SnSi₃ [Fmm2, No. 42]; revPBE (remark: doubtful: it includes the strain energy of another functional's geometry); heat of formation: 0.20 eV atom⁻¹
LiCo₃Fe₃Si₄ [R3m, No. 160]; WC (remark: doubtful: it includes the strain energy of another functional's geometry); heat of formation: -0.43 eV atom⁻¹
Al₂In₄SbAs₄P [P1, No. 1]; SevenNet-0 (machine-learned potential); heat of formation: -0.29 eV atom⁻¹
HfSiO₄ (hafnium silicate) [I4₁/amd, No. 141]; SCAN (remark: doubtful: it includes the strain energy of another functional's geometry); heat of formation: -3.53 eV atom⁻¹; vs measured: formation enthalpy -2050 kJ/mol (powder, 298 K, drop solution calorimetry)
K₂O₆BrCl [R3m, No. 160]; LDA; heat of formation: -0.89 eV atom⁻¹
LaIrCd [P6̄2m, No. 189]; PBEsol; heat of formation: -0.48 eV atom⁻¹
HfZrAl₆ [Cmcm, No. 63]; SCAN (remark: doubtful: it includes the strain energy of another functional's geometry); heat of formation: -0.47 eV atom⁻¹
Na2LiAg2F5 [Imm2]; vdW-DF; heat of formation: -2.31 eV atom⁻¹
Au₂P₃ [C2/m, No. 12]; PET-OMat-S (machine-learned potential); heat of formation: -0.15 eV atom⁻¹; vs measured: formation enthalpy -97.5 kJ/mol (298 K, relative to white phosphorus)
InGaS₂ [P6₃mc, No. 186]; PBE+D3 (remark: doubtful: it includes the strain energy of another functional's geometry); heat of formation: -0.63 eV atom⁻¹
TiNbN₂ [P3m1, No. 156]; PBE; heat of formation: -1.05 eV atom⁻¹
ScCuTe₂ [P3m1, No. 156]; PET-OMat-S (machine-learned potential); heat of formation: -0.76 eV atom⁻¹
Co₂NiSi₆ [I4/mmm, No. 139]; PBE; heat of formation: -0.46 eV atom⁻¹
CdHgPCl [R3m]; PBE+D3(BJ); heat of formation: -0.25 eV atom⁻¹
TiAl₃O₆ [R3, No. 146]; PBEsol; heat of formation: -2.97 eV atom⁻¹
Ge₄SSe₃ [Pm, No. 6]; rev-vdW-DF2; heat of formation: -0.28 eV atom⁻¹
NaSbSeTe [Pmn2₁, No. 31]; LDA (remark: doubtful); heat of formation: -0.54 eV atom⁻¹
InBP₂ [P3m1, No. 156]; PBE; heat of formation: 0.16 eV atom⁻¹
YCoNi₄ [Cmmm, No. 65]; PBE (remark: doubtful: it includes the strain energy of another functional's geometry); heat of formation: -0.26 eV atom⁻¹
InGaN₂ [R3̄m, No. 166]; PBEsol; heat of formation: 0.06 eV atom⁻¹
Bi₂Sb₄Te₉ [C2/m, No. 12], free-standing 2D crystal, 1 layer; PET-OMat-S+D3(BJ) (machine-learned potential); heat of formation: -0.08 eV atom⁻¹
Ga₂AlNAs₂ [I4̄m2, No. 119]; r²SCAN (remark: doubtful: it includes the strain energy of another functional's geometry); heat of formation: -0.30 eV atom⁻¹
CoNi₄Al₂Si₃ [Amm2, No. 38]; SCAN (remark: doubtful: it includes the strain energy of another functional's geometry); heat of formation: -0.55 eV atom⁻¹
InScGaAlO₆ [R3, No. 146]; LDA; heat of formation: -2.80 eV atom⁻¹
GeSiO₄ [I4₁/amd, No. 141]; SevenNet-l3i5 (machine-learned potential); heat of formation: -1.86 eV atom⁻¹
Na₂HgO₂ [I4/mmm, No. 139]; r²SCAN (remark: doubtful: it includes the strain energy of another functional's geometry); heat of formation: -1.22 eV atom⁻¹
NiZnGa₄ [C2/m, No. 12]; PET-OMat-S (machine-learned potential); heat of formation: -0.16 eV atom⁻¹
Sc₃In₂AlN₆ [C2/m, No. 12]; PBE; heat of formation: -0.96 eV atom⁻¹
W₃Ti₅Si₆Ge₂ [Pmm2, No. 25]; r²SCAN; heat of formation: -0.27 eV atom⁻¹
Ti₂CN [R3̄m, No. 166]; PET-MAD-S 1.6 (machine-learned potential); heat of formation: -1.57 eV atom⁻¹
Si₂SnGe [P31m, No. 157]; PET-MAD-S 1.6 (machine-learned potential); heat of formation: 0.09 eV atom⁻¹
B₂PN [P4̄m2, No. 115]; r²SCAN+D3(BJ); heat of formation: -0.36 eV atom⁻¹